Simulation summary

According to MACE-MPA-0+D3(BJ) (machine-learned potential), Zn5PbS6 (space group P3m1) has a volume per atom of 21.3 Å3/atom.

According to PET-OMat-S (machine-learned potential), cubic perovskite FeRbF3 (remark: not the ground state) has a volume per atom of 15.3 Å3/atom.

At the PBEsol level, Al5Ni (space group C2/m) (+4.5% (001) biaxial strain) shows a volume per atom of 15.3 Å3/atom.

At the PET-MAD-S 1.6 (machine-learned potential) level, PbVS2 (space group P63/mmc) shows a volume per atom of 20.2 Å3/atom.

According to PBEsol, Ti3HfN4 (space group R-3m) (+1% [0001] uniaxial strain) has a volume per atom of 9.9 Å3/atom.

According to LDA, hcp lanthanum metal (space group P63/mmc) (hcp (A3) input geometry) has a volume per atom of 35.3 Å3/atom. When La (Fm-3m) is measured, the volume is 37.03 Å³/atom (diffraction).

At the SevenNet-l3i5 (machine-learned potential) level, NbCuO3 (space group R-3c) (-3% [11-20] uniaxial strain) shows a volume per atom of 11.4 Å3/atom. As measured, unstrained NbCuO3 (C2/m) has a volume of 13.54 Å³/atom (diffraction).

According to MACE-MPA-0 (machine-learned potential), AlBAs2 (space group I212121) (-1% [001] uniaxial strain) has a volume per atom of 18.4 Å3/atom.

According to SevenNet-0 (machine-learned potential), ThGeO4 (space group I41/amd) has a volume per atom of 14.7 Å3/atom. In the lab, ThGeO4 (I41/amd) shows a volume of 14.24 Å³/atom (diffraction).

At the EAM (force field) level, hexagonal NiMg2 (-1.2% (10-10) biaxial strain) shows a volume per atom of 19.0 Å3/atom. In experiments on unstrained NiMg2 (P6222), the volume is 17.25 Å³/atom (diffraction).

At the PBEsol level, Heusler-type trimanganese silicide (remark: doubtful) shows a volume per atom of 10.9 Å3/atom. Experiment gives Mn3Si (Fm-3m) a volume of 11.71 Å³/atom (diffraction).

At the PBE level, Ga3AlAs4 (space group P-4m2) (+1% biaxial strain in the (001) plane) shows a volume per atom of 23.9 Å3/atom.

According to SCAN, mercury monoxide (space group F-43m) has a volume per atom of 17.8 Å3/atom. Experiment gives HgO (Imm2) a volume of 16.13 Å³/atom (diffraction).

At the SevenNet-l3i5 (machine-learned potential) level, rock-salt BaS (space group Fm-3m) (+1.5% biaxial strain in the (001) plane) shows a volume per atom of 34.4 Å3/atom. Experimentally, unstrained BaS (Fm-3m) has a volume of 32.58 Å³/atom (diffraction).

According to PET-OMat-S (machine-learned potential), WTa2N3 (space group P-6m2) has a volume per atom of 10.8 Å3/atom.

At the PBEsol level, PbZrO3 (space group Amm2) (+0.8% biaxial strain in the (001) plane) shows a volume per atom of 14.6 Å3/atom. When unstrained PbZrO3 (Amm2) is measured, the volume is 14.36 Å³/atom (diffraction).

According to PBE, GdKSeTe (space group R3m) (+1.5% (0001) biaxial strain) has a volume per atom of 34.0 Å3/atom.

According to bond-order (force field), CdZnTe2 (space group R3m) (-1.5% biaxial strain in the (0001) plane) has a volume per atom of 30.1 Å3/atom.

At the LDA level, Ni12Mo2NbTa (space group Pmm2) (-0.75% (001) biaxial strain) shows a volume per atom of 11.3 Å3/atom.

At the rev-vdW-DF2 level, CrVN2Cl2 (space group P-6m2) (remark: not the ground state) shows a volume per atom of 15.6 Å3/atom.

At the PET-OMat-S (machine-learned potential) level, Ti3ZrSi3Ge (space group Pm) (-4.5% (001) biaxial strain) shows a volume per atom of 15.3 Å3/atom.

According to PBEsol, barium ferroniobate (space group P4/mmm) (+2.4% (001) biaxial strain) has a volume per atom of 13.5 Å3/atom.

At the PBE level, BaInF3 (space group Pm-3m) shows a volume per atom of 21.9 Å3/atom.

At the PBE level, Pb3HfNb2O9 (space group Cmmm) (-2.4% biaxial strain in the (001) plane) shows a volume per atom of 13.5 Å3/atom.